First-principles data

| Compound | Symmetry | Case | Theory | Remark | Calculated band gap [eV] | measured |
|---|---|---|---|---|---|---|
| ScZn2Se3F | P-6m2 | at 8 GPa | r²SCAN | - | 1.43 | - |
| K3LiO2 | Pn-3m | at 4 GPa | r²SCAN | - | 2.31 | - |
| In2GaAlO6 | Cm | uniaxial [010] strain of -2% | HSE06@PBE | - | 3.01 | - |
| K2PtH4 | I4/mmm | -1.6% uniaxial strain along [100] | GGA-PBEsol | - | 2.57 | - |
| GeSi15 | Amm2 | -2.4% biaxial strain in the (010) plane, other dimensions held | GFN1-xTB (tight binding) | - | 0.26 | - |
| NaCu3O2 | R-3m | - | GGA-PBEsol | - | 1.28 | - |
| HfO2 | P42/nmc | +4.5% biaxial strain in the (001) plane, other dimensions held | AM05 | - | 3.87 | unstrained HfO2 (amorphous): band gap = 5.7 eV (electron energy loss spectroscopy) |
| ordered Ge0.5Si0.5O2 | Cm | under biaxial strain of -3% in the (100) plane, other dimensions fixed | HSE06@PBE | - | 6.10 | - |
| B2AlP2As | P3m1 | - | GW (G₀W₀@PBE) | - | 1.35 | - |
| Ba2ZrSnO6 | Fm-3m | 6 GPa | DFT-LDA | - | 4.40 | BaZr0.5Sn0.5O3 (alloy, Pm-3m) at ambient pressure: band gap = 4.2 eV (UV-vis diffuse reflectance at room temperature) |
| Zr3GeSi2N8 | Pm | - | RPBE | - | 1.75 | - |
| MoWS2Se2 | P-6m2 | - | r²SCAN | - | 0.93 | MoWS2Se2 (alloy, P63/mmc): optical gap = 1.74 eV (nanostructure, UV-Vis absorbance) |
| HfWO4 | P4/mmm | +1.5% uniaxial strain along [001], other dimensions held | WC | - | 0.00 | - |
| PZT 50/50 | Pmm2 | (001) plane strained biaxially by +1.5% | DFT-LDA | doubtful: the cells may differ in a second way, such as a distortion that only some of them made, so their differences needn't come from the stated change | 2.53 | - |
| Ta2NbAsO10 | Pm | at 5 GPa | AM05 | doubtful: the gap is so narrow that the bands may be crossed or inverted | 0.04 | - |
| antifluorite lithium oxide | - | - | HSE06@PBE | - | 6.68 | band gap = 8.0 eV (single crystal) |
| In2GaAlP4 | I-4 | +1% biaxial strain in the (100) plane | GGA-PBEsol | - | 1.32 | unstrained Al0.25Ga0.25In0.5P (alloy, F-43m): band gap = 2.25 eV (disordered alloy, at direct-indirect crossover composition) |
| spinel MgRh2O4 | - | - | HSE06@PBE | doubtful: the step to a band edge, which was taken from another method's bands, may not hold here | 2.99 | - |
| K2CaH2Cl2 | P4/mmm | - | WC | - | 3.35 | - |
| tin monosulfide | - | 2D sheet, using the SnSe cell parameters | GGA-PBEsol | - | 1.37 | - |
| Zn2SSe | P3m1 | +3% biaxial strain in the (11-20) plane | HSE06@PBE | - | 2.06 | - |
| LaVAs2Cl2 | Pm | - | GGA-PBE | - | 0.33 | - |
| Sc3Al2InN6 | C2/m | (001) plane strained biaxially by -1.5% | r²SCAN | - | 1.20 | - |
| Rb2NiTe2 | Immm | uniaxial [010] strain of +1% | PBE0 | - | 2.06 | - |
| Pb2TiSnO6 | Fm-3m | +1% uniaxial strain along [110] | GGA-PBE | - | 2.50 | - |
| Nb2O5 | Cmcm | - | rev-vdW-DF2 | - | 2.63 | Nb2O5 (orthorhombic, Pbam): band gap = 3.5 eV |
| Sr2ZrSnO6 | P4/mmm | - | GGA-PBE | - | 2.36 | - |
| InLiO | P4/mmm | (001) plane strained biaxially by +0.5% | DFT-LDA | - | 0.00 | - |
| Ge2SbAlSe5 | P3m1 | - | HSE | - | 0.68 | - |
| antimony sulfoiodide | P21/m | uniaxial [100] strain of -0.5% | HSE06@PBE | - | 2.00 | unstrained SbSI (phase not stated): band gap = 2.0 eV (approximate value) |
| vanadium pentasulfide | Cmmm | initial space group Cmmm | r²SCAN | - | 0.00 | - |
| SiPdGe | P4/nmm | - | WC | - | 0.00 | - |